HSEsol predicts that tetragonal Ge2 Nb1 Ta2 Zr1 [P4mm] has an average volume per atom of 17.4 Å^3/atom.
DFT-LDA gives rhombohedral cesium hexafluoroiodate(V) (CsIF6) [R-3] an average volume per atom of 16.4 Å^3/atom.
vdW-DF gives Mg2Y2CuAu3 [I4mm] an average volume per atom of 20.6 Å^3/atom.
HSE06 hybrid DFT gives Ag3SbO4 [P-43n] an average volume per atom of 15.8 Å^3/atom.
WC predicts that alpha-germanium telluride (uniaxially strained by -1% along [1-100]) has an average volume per atom of 26.1 Å^3/atom. Measurements on unstrained GeTe (Fm-3m) find a volume of 27.16 Å³/atom (diffraction).
PET-MAD-S 1.6 (machine-learned potential) predicts that tetragonal Cd1 K2 S4 Sn1 [I-42m] has an average volume per atom of 25.6 Å^3/atom.
HSE06 hybrid DFT predicts that orthorhombic In2 Zr1 [Fddd] has an average volume per atom of 23.0 Å^3/atom.
r2SCAN meta-GGA gives BaS2 [I4/mcm] an average volume per atom of 27.7 Å^3/atom. When BaS2 (C2/c) is measured, the volume is 29.04 Å³/atom (diffraction).
r2SCAN meta-GGA gives tetragonal Nb7 Pt1 [I4/mmm] an average volume per atom of 17.5 Å^3/atom.
r2SCAN meta-GGA gives tetragonal ordered Hf0.5Ti0.5Au [P4mm] (pressurized to 5 GPa) an average volume per atom of 17.5 Å^3/atom.
r2SCAN meta-GGA predicts that CuAuSn [F-43m] has an average volume per atom of 19.0 Å^3/atom.
r2SCAN+rVV10 gives Nb4Se3S5 [Cm] an average volume per atom of 20.6 Å^3/atom.
r2SCAN meta-GGA gives tetragonal Cd1 Na1 P1 [P4/nmm] an average volume per atom of 22.0 Å^3/atom.
r2SCAN+SOC gives cubic Ga1 Pt6 Sb1 [Fm-3m] an average volume per atom of 15.7 Å^3/atom.
DFT-LDA predicts that Ga2AlP2As [I-4m2] (-1.5% biaxial strain in the (001) plane) has an average volume per atom of 20.5 Å^3/atom.
PET-MAD-S 1.6 (machine-learned potential) gives tetragonal Ag2 In1 S4 Sc1 [I-4] an average volume per atom of 24.4 Å^3/atom.
DFT-LDA predicts that Rb2LiScF6 [Fm-3m] has an average volume per atom of 13.2 Å^3/atom.
DFT (PBEsol) predicts that cubic Ba2 Cr1 O6 Sb1 [Fm-3m] ((111) biaxial strain, ε = +0.75%) has an average volume per atom of 13.0 Å^3/atom.
DFT (PBEsol) predicts that tetragonal Sn1 Ti2 [I4/mmm] has an average volume per atom of 17.8 Å^3/atom. Measurements on Sn1 Ti2 (P63/mmc) find a volume of 17.81 Å³/atom (diffraction).
DFT (PBEsol) gives wurtzite zinc telluride [P63mc] an average volume per atom of 27.9 Å^3/atom. Measurements on it find a volume of 27.59 Å³/atom (diffraction).
r2SCAN meta-GGA predicts that LiFeSn2O6 [R3] (remark: not the ground state) has an average volume per atom of 11.1 Å^3/atom.
DFT (PBEsol) gives tetragonal Ag1 F1 Ge1 Se1 [P4/nmm] an average volume per atom of 17.0 Å^3/atom.
PET-MAD-S 1.6 (machine-learned potential) gives orthorhombic Ag4 Al3 [Immm] ((001) biaxial strain, ε = +2%) an average volume per atom of 16.8 Å^3/atom.
PET-MAD-S 1.6 (machine-learned potential) gives rhombohedral Cd1 Ge1 In2 O6 [R-3] an average volume per atom of 12.1 Å^3/atom.
r2SCAN meta-GGA predicts that cubic Ge1 Li1 Rh1 Zr1 [F-43m] has an average volume per atom of 15.1 Å^3/atom.
MACE-MPA-0 (machine-learned potential) predicts that tetragonal ordered Mg0.5Cd0.25Zn0.25Se [P-4m2] has an average volume per atom of 27.0 Å^3/atom.
r2SCAN meta-GGA predicts that SrVNO2 [P4mm] has an average volume per atom of 12.5 Å^3/atom.
r2SCAN meta-GGA gives tetragonal ordered Sr0.75Ca0.25RuP [I4mm] an average volume per atom of 23.8 Å^3/atom.
SevenNet-l3i5 (machine-learned potential) predicts that rhombohedral Co1 La2 Ru3 [R-3m] has an average volume per atom of 18.6 Å^3/atom.
rVV10 predicts that trigonal Pt2 S2 Se4 W1 [P3m1] has an average volume per atom of 21.3 Å^3/atom.
HSE06 hybrid DFT predicts that rhombohedral Al2 As1 In3 N4 [R3m] ((10-10) biaxial strain, ε = -3%) has an average volume per atom of 15.1 Å^3/atom.
GFN1-xTB (tight binding) gives TiVC2 [P4/mmm] an average volume per atom of 9.0 Å^3/atom.